{"formula": "FeLiO6Pb2", "sg": "R3", "xc": "r2SCAN", "remark": "without LO-TO splitting", "highest optical phonon frequency at Γ [cm-1]": 539}
{"formula": "Hf3MoN6W2", "sg": "R32", "xc": "PET-MAD-S 1.6 (machine-learned potential)", "V/N [Å³ per atom]": 12.6}
{"formula": "CuNiSb2", "sg": "P-3m1", "case": "+2% isotropic strain within the (11-20) plane", "xc": "CHGNet 0.3.0 (machine-learned potential)", "remark": "without LO-TO splitting", "highest optical phonon frequency at Γ [cm-1]": 166}
{"formula": "Ru5Ni", "sg": "P-6m2", "case": "at 5 GPa", "xc": "r2SCAN", "softest optical mode frequency at q = 0 (negative if unstable) [cm-1]": 83.73}
{"formula": "CuInSiTe4", "sg": "I-4", "xc": "LDA", "harmonic mean of the directional hole effective masses [m0]": 0.213}
{"formula": "CdO8Sn3Zn", "sg": "Cm", "case": "uniaxial [010] strain of +1.5%, laterally clamped", "xc": "r2SCAN", "softest optical mode frequency at q = 0 (negative if unstable) [cm-1]": 96.42, "mean high-frequency relative permittivity": 3.990, "directionally averaged long-wavelength refractive index": 1.998}
{"formula": "ZnSnSb2", "sg": "I-42d", "xc": "AM05", "V/N [Å³ per atom]": 31.3}
{"formula": "Mn2PtGe", "sg": "P4/mmm", "case": "-2.4% uniaxial strain along [100]", "xc": "SevenNet-0 (machine-learned potential)", "softest optical mode frequency at q = 0 (negative if unstable) [cm-1]": -62.88}
{"formula": "Cl3I3La2", "sg": "P-6", "xc": "PBEsol", "harmonic mean of the directional hole effective masses [m0]": 0.743, "Voigt–Reuss–Hill shear modulus [GPa]": 16.79, "VRH Young's modulus [GPa]": 42.85, "second-order elastic constant C11 [GPa]": 47.06, "second-order elastic constant C12 [GPa]": 15.67}
{"formula": "Be4IrGa", "sg": "F-43m", "xc": "HSE06", "calculated E_g^dir [eV]": 1.076}
{"formula": "MgO4Zn3", "sg": "P-43m", "case": "[001] axis strained uniaxially by -4.5%", "xc": "rigid-ion Morse (force field)", "V/N [Å³ per atom]": 11.7}
{"formula": "Au2BaP4", "sg": "Fddd", "case": "-1% isotropic strain within the (010) plane", "xc": "HSE06", "remark": "without LO-TO splitting", "highest optical phonon frequency at Γ [cm-1]": 470}
{"formula": "Sn2Si3Ge3", "sg": "Pm", "xc": "GFN1-xTB (tight binding)", "maximum zone-centre vibrational frequency of the computational cell [cm-1]": 387.1, "ΔE_mix vs. R3m SnGe3 and R3m SnSi3 [meV/atom]": -58.58}
{"formula": "LuNbO4", "sg": "Cmcm", "xc": "r2SCAN", "ρ_calc [g cm⁻³]": 5.906, "average nearest-neighbor distance [Å]": 1.900, "a-axis lattice constant [Å]": 6.075, "length of lattice vector b [Å]": 8.922, "c-axis lattice parameter [Å]": 6.886, "avg. NN distance at the Nb site (4 neighbors) [Å]": 1.854}
{"formula": "zinc silicon nitride", "sg": "R-3m", "case": "[11-20] axis strained uniaxially by +1%", "xc": "PBEsol", "energy difference ΔE with respect to the unstrained lattice [meV/atom]": 1.086, "applied uniaxial stress (σ > 0 for tension) [GPa]": 4.542}
{"formula": "cobalt phosphosulphide", "sg": "Pmn21", "case": "[100] axis strained uniaxially by +1%", "xc": "LDA", "energy difference ΔE with respect to the unstrained lattice [meV/atom]": 1.056, "applied uniaxial stress (σ > 0 for tension) [GPa]": 2.640}
{"formula": "Au2GaInZn", "sg": "P3m1", "xc": "r2SCAN", "V/N [Å³ per atom]": 20.1}
{"formula": "CaMg2Sb2", "sg": "P-3m1", "xc": "PBEsol", "second-order elastic constant C33 [GPa]": 69.21, "second-order elastic constant C44 [GPa]": 29.70, "Poisson's ratio (Hill)": 0.235, "longitudinal wave speed c_L in a polycrystal [km s⁻¹]": 4.475, "shear sound speed (polycrystalline) [km s⁻¹]": 2.633, "Debye temperature from elastic wave velocities [K]": 286.6, "expt.": "longitudinal speed of sound 4.33 km/s (polycrystal), transverse speed of sound 2.716 km/s (polycrystal)"}
{"formula": "AgO2Sr", "sg": "P4/mmm", "xc": "PBEsol", "remark": "without LO-TO splitting", "highest optical phonon frequency at Γ [cm-1]": 565}
{"formula": "Ru2Ni", "sg": "P-62m", "xc": "MACE-MPA-0 (machine-learned potential)", "bulk modulus B [GPa]": 280}
{"formula": "C2Cr2NNb", "sg": "Amm2", "case": "cell parameters taken from NbW2C2N", "xc": "PBEsol", "remark": "without LO-TO splitting", "highest optical phonon frequency at Γ [cm-1]": 556}
{"formula": "Al2Ni3Y", "sg": "Cmmm", "xc": "PBEsol", "D(E) averaged from about 0.2 eV below to about 0.2 eV above E_F [states/eV per atom]": 0.763, "Voigt–Reuss–Hill shear modulus [GPa]": 67.50, "VRH Young's modulus [GPa]": 173.9, "orientationally averaged unscreened plasma frequency [eV]": 5.042, "bulk resistivity × MFP, directional mean [10⁻¹⁶ Ω m²]": 9.116, "Poisson's ratio (Hill)": 0.288}
{"formula": "AlGe2Sb", "sg": "I-42d", "case": "under biaxial strain of +1.6% in the (001) plane, other dimensions fixed", "xc": "MS1", "calculated energy band gap [eV]": 0.35}
{"formula": "beta-lutetium disilicate", "xc": "vdW-DF", "enthalpy of formation [eV atom⁻¹]": -3.30}